When a neutral Ge-on-Fe antisite (site 2 of 2) in Fe6GaGe [P-6m2] (24-atom cell, from the pure elements) is calculated with MACE-MPA-0 (machine-learned potential), the defect formation energy is 0.54 eV. We ran HISS on a (001)-oriented GeSi2O6 surface [C2/c] (9.0 Å thick) and found that its calculated band gap is 5.14 eV. We ran SevenNet-0 (machine-learned potential) on NbW3Co2Ni2Ge4 [Pm] and found that its volume is 13.9 Å³ per atom. We ran DFT-PBEsol on In4AlP2Sb3 [C2] and found that its shear modulus (Hill average) is 26.42 GPa, its Young's modulus (Hill average) is 68.08 GPa, its Poisson's ratio (Hill average) is 0.288, its Vickers hardness (empirical estimate) is 3.990 GPa and its longitudinal speed of sound in a polycrystal is 4.142 km/s. When the (010) surface of KTl2Br3 [Immm] (9.8 Å film) is calculated with DFT-HSE06, the mean distance to the nearest neighbour is 3.288 Å, the distance between the film's outermost nuclei is 6.651 Å and the shortest distance between two atoms is 3.241 Å. When a (100) film of FeNi4 (about 7 Å thick ({211} on the underlying cubic axes), with Co for the outermost Ni) is calculated with DFT-PBEsol, the net moment is 1.30 μB per atom. We ran PBEsol+U on DyPd2Pb [Fm-3m] and found that its volume is 19.8 Å³ per atom. When Mg5Rh6Si [Cmmm] is calculated with SevenNet-0 (machine-learned potential), the energy of formation is -0.62 eV per atom. We ran DFT (LDA) on a neutral vacancy on the phosphorus sublattice (next to 1 Al and 3 Ga) in Ga2Al2NP3 [R3m] (32-atom cell, chemical potentials of the pure elements) (remark: doubtful: it includes the strain energy of another functional's geometry) and found that its defect formation energy is 3.13 eV. Experimentally, Sr2Cr3As2O2 (I4/mmm) has an ordered moment of 3.34 μB (for Cr, neutron powder diffraction). We ran HSE12 on Sr2Cr3As2O2 [C2] and found that its largest spin moment on one atom is 3.600 μB. When PdCuIn4 [I422] is calculated with DFT-r2SCAN, the energy of formation is -0.24 eV per atom. When a (101)-oriented MoPt3Cu2 surface [P4/mmm] (5.3 Å thick) is calculated with DFT-r2SCAN, the work function is 5.24 eV. We ran DFT-HSE06 on Ba5SrTiO8 [Immm] and found that its mean electron mass is 0.64 electron masses. We ran DFT-HSE06 on a neutral native nitrogen interstitial in BaCeN2 [P6_3/mmc] (32-atom cell, chemical potentials of the pure elements) (remark: doubtful: it includes the strain energy of another functional's geometry) and found that its defect formation energy is 1.22 eV. We ran DFT-HSE06 on a selenium-for-phosphorus substitution in ZnGePAs [I2_12_12_1] (sublattice concentration 1/8) and found that its calculated widest gap near the Fermi level is 1.017 eV and its calculated gap between filled and empty levels is 0.000 eV. When a gallium-for-silicon substitution in SiC2N4 [Pn-3m] (sublattice concentration 1/8) is calculated with DFT (LDA) (remark: doubtful: the moment doesn't fit the electron count, so bands are partly filled on this k-mesh), the calculated widest gap near the Fermi level is 4.029 eV and the calculated gap between filled and empty levels is 0.000 eV. When Ag5Cu [Amm2] is calculated with HISS, the calculated band gap is 0.00 eV. When a (100)-oriented BaMg2Si2 surface [I4/mmm] (9.2 Å thick) is calculated with r2SCAN+SOC, the density of states within about 0.2 eV of the Fermi level is 0.303 states/eV per atom. We ran DFT-HSE06 on Sr2MgBi2 [Cmc2_1] and found that its volume is 35.9 Å³ per atom. When a neutral boron interstitial defect in Pt3Cu4 [R3] (supercell size: 28 atoms, chemical potential limit: Pt-rich) is calculated with r2SCAN+SOC, the defect formation energy is 0.43 eV. We ran MACE-MPA-0 (machine-learned potential) on AgIn5 [Cmmm] and found that its energy of formation is 0.03 eV per atom. When a neutral vacancy on the oxygen sublattice (next to 1 Hf and 2 Ti) in Hf2TiGeO8 [P2/m] (24-site supercell) is calculated with WC (remark: doubtful: the moment doesn't fit the electron count, so bands are partly filled on this k-mesh), the net spin moment of the cell is 1.804 μB and the largest spin moment on one atom is 0.682 μB. As measured, Ti2Ni (Fd-3m) has a formation enthalpy of -80.4 kJ/mol (298 K). When Ti2Ni [Fd-3m] is calculated with SOGGA11, the energy of formation is -0.28 eV per atom. We ran DFT-r2SCAN on Sr2CaPbSe4 [P2/m] and found that its energy of formation is -1.92 eV per atom. When a neutral vacancy on the oxygen sublattice (site 2 of 4) in K2TaNbO6 [Cm] (30-atom cell, chemical potentials of the pure elements) is calculated with SevenNet-l3i5 (machine-learned potential), the defect formation energy is 5.36 eV. We ran optPBE-vdW on Sc substituting for Pd (site 1 of 2) in D022 NbPd3 [I4/mmm] (1 in 27) (remark: doubtful: it includes the strain energy of another functional's geometry) and found that its substitution energy is 0.11 eV. We ran r2SCAN+rVV10 on a neutral Ru vacancy in SrRuFeGe2 [I-4m2] (25-atom cell) and found that its density of states within about 0.4 eV of the Fermi level is 0.470 states/eV per atom, its spin polarisation near the Fermi level is -18.79 %, its net spin moment of the cell is 11.97 μB and its largest spin moment on one atom is 2.617 μB. When Ba3MgO [Pm-3m] is calculated with SevenNet-0 (machine-learned potential), the longitudinal speed of sound in a polycrystal is 3.493 km/s, the transverse speed of sound in a polycrystal is 1.694 km/s and the elastic Debye temperature is 171.7 K. When gamma-MoC [P-6m2] is calculated with DFT-HSE06, the density of states within about 0.4 eV of the Fermi level is 0.158 states/eV per atom, the shear modulus (Hill average) is 276.9 GPa, the Young's modulus (Hill average) is 672.7 GPa, the elastic constant C11 is 695.9 GPa, the elastic constant C12 is 240.7 GPa and the elastic constant C13 is 178.5 GPa. When a (101)-oriented CrPt surface [P4/mmm] (10.8 Å thick) is calculated with DFT-PBEsol (remark: not the ground state; doubtful), the net moment is 0.32 μB per atom. We ran DFT-HSE06 on an isolated sheet of Co2NiTe6 [P-31m] (1-layer) (remark: doubtful: it includes the strain energy of another functional's geometry) and found that its energy of formation is -0.17 eV per atom. We ran mBEEF on an antimony-for-tellurium substitution (site 5 of 5) in Sn4Ge2STe5 [P3m1] (sublattice concentration 1/20) and found that its calculated gap between filled and empty levels is 0.000 eV.